First-principles data

According to DFT-LDA, VNbN₂ (space group Ama2, no. 40) has a DOS within ~0.4 eV of E_F of 0.333 states/eV per atom. At the PW91 level, trigonal Se (space group P3121) (remark: without LO-TO splitting) shows a highest optical phonon frequency at Γ of 221 cm⁻¹. As measured, it has a highest zone-centre phonon of 29.5 meV (trigonal, A1 mode, Raman). According to PET-OMAD-S (machine-learned potential), NaCl-type mercury telluride has an incompressibility of 48 GPa. Measurements on HgTe (F-43m) find a bulk modulus of 45.5 GPa. According to PET-OMat-S (machine-learned potential), tungsten disilicide (space group P6/mmm, no. 191) has a formation energy from the elements of 0.39 eV/atom. Experimentally, WSi2 (C11 tetragonal, I4/mmm) has a formation enthalpy of -22 kcal/mol, or -0.318 eV/atom. At the DFT-LDA level, rhombohedral bismuth (space group R3̄m, no. 166) (-1% isotropic strain within the (0001) plane) shows a volume of 33.2 Å^3/atom. Experimentally, unstrained Bi (R-3m) has a volume of 34.99 Å³/atom (4 K, diffraction). At the r2SCAN meta-GGA level, SnGeO4 (space group P2/c) (-3.6% biaxial strain in the (100) plane) shows a volume of 10.0 Å^3/atom. At the r2SCAN meta-GGA level, potassium tantalate (space group Pm3̄m, no. 221) (initial symmetry P4/mbm) shows an energy relative to the Pnma phase of -285.0 meV per atom. At the PBEsol+U level, chromium(III) fluoride (space group R3̄c, no. 167) (+3.6% isotropic strain within the (0001) plane) shows a largest atomic spin magnetic moment of 2.859 μB. When unstrained CrF3 (R-3c) is measured, the ordered moment is 3 μB (for Cr, 4.2 K). At the DFT-LDA level, graphite (carbon) (space group P6₃/mmc, no. 194) (under biaxial strain of +3% in the (0001) plane, other dimensions fixed) (remark: without LO-TO splitting) shows a highest optical phonon frequency at Γ of 1414 cm⁻¹. Measurements on unstrained C (graphite, P63/mmc) find a highest zone-centre phonon of 1588 cm⁻¹ (E1u infrared-active mode, infrared spectroscopy). At the DFT (PBE) level, Al₂O₂Se (space group I4/mmm, no. 139) (remark: doubtful: the cell is unstable against strain in DFT) shows a C11 of 228.2 GPa, a C12 of 151.8 GPa, a C13 of 34.68 GPa, a C33 of 178.1 GPa and a C44 of -36.24 GPa. According to PET-OMAD-S (machine-learned potential), Si₆C₅Ge (space group P3m1, no. 156) (remark: doubtful: it includes the strain energy of another functional's geometry) has a formation energy from the elements of -0.07 eV/atom. According to PET-OMat-S (machine-learned potential), PtSn₂ZrSe₈ (space group C2/m, no. 12) has a volume of 26.7 Å^3/atom.